With rev-vdW-DF2, we obtain for a 2D form of orthorhombic PdS2 (1-layer) an energy of formation of -0.25 eV per atom.
Calculations on neutral carbon in an interstitial position in delta-HfN (supercell of 32 atoms, under nitrogen-rich conditions) with PET-MAD-S 1.6 (machine-learned potential) yield a defect formation energy of 4.24 eV.
In experiments on ThOSe (P4/nmm), the volume is 19.10 Å³/atom (diffraction). Calculations on ThOSe (space group P4/nmm) with SevenNet-l3i5 (machine-learned potential) yield a volume of 19.4 Å³ per atom.
Calculations on a zirconium-on-tantalum substitution (site 4 of 4) in Ta5NbN6 (space group Cm) (site fraction 1/10) with r2SCAN+rVV10 yield a substitution energy of -1.22 eV.
Calculations on BeZnSe2 (space group P3m1) with PBEsol yield a lattice constant a of 3.798 Å and a lattice constant c of 6.290 Å.
Calculations on Cd2AsBr(11-20) (space group P3m1) (4.2 Å thick film) with PBE (remark: doubtful: it includes the strain energy of another functional's geometry) yield a surface energy of 0.18 J/m².
With PBEsol, we obtain for HfTeF2 (space group P4/mmm) a calculated gap between filled and empty levels of 0.103 eV.
Calculations on ScInO3 (space group R3c) with mBJ yield a calculated band gap of 4.75 eV.
With HSE06@PBE, we obtain for BiAsS2I2 (space group Pmc2_1) a calculated band gap of 2.10 eV.
Calculations on Al3GaSb3Bi (space group Pmm2) with PBEsol yield a bulk modulus of 51 GPa.
Calculations on CdHgZnS3 (space group Cm) with PET-OMat-S (machine-learned potential) yield a shear modulus (Hill average) of 21.44 GPa, a Young's modulus (Hill average) of 57.09 GPa, a Poisson's ratio (Hill average) of 0.332, a longitudinal speed of sound in a polycrystal of 3.962 km/s, a transverse speed of sound in a polycrystal of 1.989 km/s and an elastic Debye temperature of 229.5 K.
Calculations on InGaP2(100) (space group Pmn2_1) (4.0 Å thick film) with PBE yield a surface energy of 0.45 J/m².
Calculations on HfZrO4(010) (space group P2_1/m) (3.6 Å thick film) with SevenNet-0 (machine-learned potential) yield a surface energy of 0.85 J/m².
Experiment gives MgO (Fm-3m) an electron affinity of 1.2 eV. With PBE, we obtain for zincblende MgO(110) (11.4 Å thick film) an electron affinity of 2.68 eV.
Calculations on CuZnS2 (space group P3m1) with PBE yield a volume of 19.4 Å³ per atom.
With MEAM (force field), we obtain for Pt2Mo-type VNi2(001) (15.0 Å thick film) a surface energy of 2.44 J/m².
Calculations on neutral antisite phosphorus on the selenium sublattice (3-fold site) in a sheet of AgP2BiSe6 (relative to the pure elements, supercell of 30 atoms) with r²SCAN (remark: doubtful: it includes the strain energy of another functional's geometry) yield a defect formation energy of 1.30 eV.
With PET-MAD-S 1.6 (machine-learned potential), we obtain for Ga2AlAs3 (space group I-4m2) an energy of formation of -0.50 eV per atom.
Calculations on a neutral vacancy on the niobium sublattice in Hf2TaNbN4 (space group P3m1) (32-atom simulation cell) with PBE yield a density of states within about 0.4 eV of the Fermi level of 0.309 states/eV per atom.
With PBE, we obtain for a thin (001)-oriented layer of InP (around 14 angstroms thick, outermost indium swapped out for aluminum) a mean distance to the nearest neighbour of 2.586 Å, a height between the outermost atoms of 10.91 Å and a distance from a replaced site to the nearest atom of the rest of the film of 2.433 Å.
Calculations on AuAl(010) (space group P2_1/m) (3.5 Å thick film) with PBEsol (remark: doubtful: it includes the strain energy of another functional's geometry) yield a surface energy of 1.03 J/m².
Calculations on Bi3SbSe3Te3(010) (space group Cm) (4.2 Å thick film) with PBE yield a calculated smallest direct gap of 1.377 eV.
With HSE06@PBE, we obtain for Sb substituting for P (next to 2 Al and 2 Ga) in GaAl3N2P2 (space group Pm) (1 in 8) a calculated widest gap near the Fermi level of 0.921 eV and a calculated gap between filled and empty levels of 0.921 eV.
Calculations on HgZnSe2(11-20) (space group P3m1) (8.3 Å thick film) with r²SCAN yield a mean distance to the nearest neighbour of 2.463 Å, a distance between the film's outermost nuclei of 7.008 Å and a shortest distance between two atoms of 2.387 Å.
With PBE, we obtain for a neutral silicon self-interstitial in SiGe (space group P3m1) (36-atom simulation cell) a largest shift of a host atom of 2.490 Å.
Calculations on a sheet of CrBr3 (space group R-3) (1 layer) with vdW-DF2 yield a largest spin moment on one atom of 3.160 μB.
With rev-vdW-DF2, we obtain for PdTeSe(11-20) (space group P3m1) (5.9 Å thick film) a work function of 5.19 eV.
With r2SCAN+D4, we obtain for CaAu2Cd (space group Fm-3m) a density of states within about 0.2 eV of the Fermi level of 0.368 states/eV per atom and a mean Fermi velocity of 9.514 10⁵ m/s.
Calculations on a 2D form of Sn2SeS3 (space group P-3m1) (1-layer) with PBE0@PBE yield a calculated smallest direct gap of 2.688 eV.
Calculations on BaSrCa8(110) (space group P4/m) (18.6 Å thick film) with LDA yield a work function of 1.61 eV.
With r²SCAN, we obtain for a nitrogen-on-carbon substitution (next to 6 Zr) in Zr3NbC4 (space group R-3m) (site fraction 1/16) a substitution energy of -2.24 eV.
Calculations on orthorhombic perovskite LaScO3(100) (11.5 Å thick film) with PBE yield an ionization potential of 5.44 eV.